ThFeAl4 (Cmcm) by r2SCAN meta-GGA -> crystal density 6.01 g/cm3, formation energy ΔEcp relative to the most competing phases 74 meV/atom, crystal binding energy relative to isolated atoms 4.49 eV per atom, electronic density of states at the Fermi level N(EF) 0.50 per eV per atom
Zn2Sn2SbP3 (C2) by HSE06 hybrid DFT -> computed minimum direct band gap 1.05 eV, crystal density 4.89 g/cm3, formation energy ΔEcp relative to the most competing phases 34 meV/atom
monoclinic InTeS (No. 14) by HSE06 hybrid DFT -> bulk modulus K at the HSE06 level 32 GPa, shear modulus calculated with the HSE06 hybrid functional 16 GPa, elastic modulus E at the HSE06 level 41 GPa
Mn3Se2S4 (P21/c) by r2SCAN meta-GGA -> E_form -0.67 eV per atom
monoclinic ZnVAs2S6 (No. 5) by r²SCAN+rVV10 -> E_form -0.44 eV per atom
orthorhombic KAg2Cl3 (No. 71) by r²SCAN+rVV10 -> cell volume per atom 24.4 Å3/atom
tetragonal Ti10OsSb5 (No. 97), (100)-oriented surface by r2SCAN meta-GGA -> workfunction 4.07 eV
Zn3CrN4 (Pmn21) by r2SCAN meta-GGA -> total magnetic moment per atom 0.00 Bohr magnetons per atom
Fe2Ni3 (I4/mmm) by r2SCAN meta-GGA -> E_form -0.08 eV per atom
Ni2TiIn (Fm-3m) by the RPA on formation and cohesion (on r²SCAN's orbitals) -> RPA cohesive energy 4.26 eV per atom
tetragonal MoRu4Ga3 (No. 139) by r²SCAN+DMFT at 600 K with a fixed double counting -> DMFT magnetic-ion character of the band-edge states (lesser of the two edge values, 0 if there is no gap or a broad band defines it) 0.00 %
wurtzite LaN (P63mc) by r²SCAN+rVV10 -> bulk modulus B0 92 GPa [observed: LaN (Fm-3m): bulk modulus = 135.5 GPa (powder, high-pressure XRD)]
tetragonal Si2BP (No. 122), (112)-oriented surface by r2SCAN meta-GGA -> surface energy 1.66 J m⁻²
monoclinic Sr3As14 (No. 14) by r2SCAN meta-GGA -> cell volume per atom 27.1 Å3/atom
Na3OBr (Pm-3m) by r2SCAN meta-GGA -> crystal density 2.93 g/cm3, formation energy ΔEcp relative to the most competing phases -6 meV/atom, crystal binding energy relative to isolated atoms 3.04 eV per atom
tetragonal Pr2Fe3CoGe4 (No. 115) by r²SCAN, from the Fermi surface -> mean plasma frequency 1.96 eV